Computed values

Crystal, Space group, Case, Functional, Result, experiment
TaO2F, "P3121, trigonal", -, r2SCAN, calculated band gap 3.6 eV, "TaO2F (perovskite-type with empty A site, Pm-3m): band gap 4.1 eV (powder, diffuse reflectance)"
DyYbMg4Cd2, "P-4m2, tetragonal", -, "r²SCAN, Reuss's bound at 300 K", Reuss bulk modulus at 300 K by r2SCAN 43.4 GPa, -
ordered AlSb0.5P0.5, "P-4m2, tetragonal", temperature: 300, "Boltzmann equation in PET-MAD, on a structure that the potential relaxed and DFT didn't", share of the lattice thermal conductivity that is tunnelling between modes at 300 K by the Boltzmann equation in a learned potential 0.11 %; share of the heat-carrying phonons' scattering that is by four-phonon collisions at 300 K by the Boltzmann equation in a learned potential 13.5 %; free path beyond which half of the heat is carried at 300 K by the Boltzmann equation in a learned potential 271.0 nm; lattice thermal conductivity along a at 300 K by the Boltzmann equation in a learned potential 41.72 W/(m K); lattice thermal conductivity along b at 300 K by the Boltzmann equation in a learned potential 41.72 W/(m K); lattice thermal conductivity along c at 300 K by the Boltzmann equation in a learned potential 34.69 W/(m K), -
Ca4Ta6O19, I23, -, HSE06, formation energy -3.0 eV/atom, -